Computed values

NbSiC2 [P3m1, #156], Bi_Si (site 2 of 3), 16.7% Bi substitution by DFT-PBEsol => electronic DOS in a window of about ±0.4 eV centered on the Fermi energy 0.299 states/eV per atom
ScTaC2 [R-3m, #166], Si_C, substituted fraction x = 1/14 by DFT-PBE => a 3.241 Å, lattice constant c 16.10 Å, average distance from the dopant site to its 6 nearest neighbors 2.460 Å, relative change in volume per atom 3.638 %
TaV3Zr4C4N4 [P3m1, #156] by SevenNet-l3i5 (machine-learned potential) => elastic modulus C44 59.32 GPa, Γ-point frequency of the computational cell's topmost phonon branch 686.2 cm⁻¹, energy relative to the composition-weighted average of TaZrCN and VZrCN in their P3m1 forms 2.226 meV per atom
Pb3HfZrTiO9 [Cm, #8] by DFT-r2SCAN (remark: doubtful: it includes the strain energy of another functional's geometry) => energy relative to the composition-weighted average of Pb3Zr2TiO9 and Pb3Hf2TiO9 in their Cm forms 0.346 meV per atom
(010)-oriented WTa3O8 surface [Cmmm, #65], 10.6 Å slab by DFT-PBE => electronic DOS in a window of about ±0.2 eV centered on the Fermi energy 0.537 states/eV per atom
Co3CuAg2Sn2 [Pmm2, #25] by PET-OMat-S (machine-learned potential) => formation energy 0.21 eV/atom
Ge3Si3N8 [P-6, #174], O_N (next to 1 Ge and 2 Si), substituted fraction x = 1/24 by DFT-PBE => substitutional energy -0.11 eV
Cd4ZnS2Se3 [Imm2] by DFT-PBEsol => me* 0.08 mₑ
TiSnS4 [P2/m, #10], Hf_Ti, substituted fraction x = 1/4 by PBE+D3(BJ) => substitutional energy -0.88 eV
GeSSe [P3m1, #156] by r2SCAN+D3(BJ) => cell volume per atom 21.2 Å³/atom
Li3SbS3 [R-3], Zn substituting for Sb, 1 in 4 by DFT-PBEsol => total spin moment ms of the cell 0.903 Bohr magnetons, largest local spin magnetic moment μ_spin 0.131 Bohr magnetons
Y2Al3SnSi [Cm, #8], As_Sn, substituted fraction x = 1/4 by DFT-PBE => electronic DOS in a window of about ±0.4 eV centered on the Fermi energy 0.282 states/eV per atom
Pt [Fm-3m], (111) surface, 6.8 Å film by DFT-PBEsol => electronic DOS in a window of about ±0.2 eV centered on the Fermi energy 2.172 states/eV per atom
WSiGe [Cmmm, #65], As_Si, substituted fraction x = 1/12 by DFT (LDA) => a 4.585 Å, b-axis length 7.980 Å, lattice constant c 4.582 Å, average distance from the dopant site to its 10 nearest neighbors 2.685 Å, relative change in volume per atom 0.654 %
(010)-oriented SnSiO4 surface [Cmmm, #65], 9.7 Å slab by DFT (LDA) => calculated VBM–CBM gap 1.51 eV
(110)-oriented MoGeSi surface [I4mm, #107], 11.5 Å slab by vdW-DF-C09 => E_vac − EF 4.18 eV
Mg2CdHg2S5 [I-4m2, #119] by PBE+D3 => bulk modulus 59 GPa
Sn2GeSi [P3m1, #156], P_Si (next to 4 Sn), substituted fraction x = 1/8 by LAK => electronic DOS in a window of about ±0.4 eV centered on the Fermi energy 0.177 states/eV per atom
InGaPAs [Pmm2], Pb substituting for In, under -1% of biaxial strain in the (001) plane ({001} on the underlying tetragonal axes), 1 in 8 by PET-OMat-S (machine-learned potential) => substitutional energy 1.21 eV
4H-carborundum, Al_Si (site 1 of 2), +1% (0001) epitaxial strain, dopant fraction 1/16 by PBEsol0 => calculated max. energy gap near EF 2.782 eV, calculated electronic gap between occupied and empty levels 0.000 eV; vs expt.: undoped SiC (4H, P63mc): band gap = 3.26 eV (below 5 K)
Ba2H3NO6 [P-62m, #189] by PBE0@PBE => calculated max. energy gap near EF 5.303 eV, calculated electronic gap between occupied and empty levels 5.303 eV
bismuth oxyselenide [I4/mmm, #139], Sb_Se, substituted fraction x = 1/5 by DFT-PBE => a 3.936 Å, lattice constant c 12.65 Å, average distance from the dopant site to its 20 nearest neighbors 3.619 Å, relative change in volume per atom 2.449 %
In6Te7Se [C2/m, #12], two dopants in close proximity by rVV10 => electronic DOS in a window of about ±0.4 eV centered on the Fermi energy 0.310 states/eV per atom, E(pair) − E(isolated defects) -0.007 eV
rutile CrO2 [P42/mnm], (100) surface, 4.4 Å film by DFT (LDA) => magnetic moment 0.67 μB per atom
AuAg12In3 [Pmmm, #47], Cd_Ag (site 5 of 5), 4.17% Cd substitution by DFT-r2SCAN => electronic DOS in a window of about ±0.4 eV centered on the Fermi energy 0.275 states/eV per atom
(110)-oriented half-Heusler titanium cobalt antimonide surface, 10.4 Å slab by DFT-PBE => EA 4.09 eV
BiSbTe3, neutral Te vacancy (next to 2 Bi and 1 Sb) in a sheet, 20-atom cell, from the pure elements by DFT (LDA) (remark: doubtful: it includes the strain energy of another functional's geometry) => E_f 1.33 eV
(11-20)-oriented delafossite PtCoO2 surface, 5.6 Å slab by DFT-r2SCAN => E_vac − EF 5.06 eV
(11-20)-oriented lithium osmate surface [R-3c, #167], 5.1 Å slab by MACE-MPA-0 (machine-learned potential) => surface energy per unit area 1.18 J m⁻²
lanthanum pentaphosphide [P21/m, #11] by DFT-PBEsol => a 4.630 Å, b-axis length 9.609 Å, lattice constant c 5.634 Å; vs expt.: a = 4.885, b = 9.673, c = 5.577 Å (diffraction, on the paper's own axes)
η-TiNi3 [P63/mmc], (0001) surface, 14.4 Å film by DFT-PBEsol => surface energy per unit area 2.41 J m⁻²
GeAs [I4mm], (100) surface, 5.6 Å film by DFT-r2SCAN => E_vac − EF 4.97 eV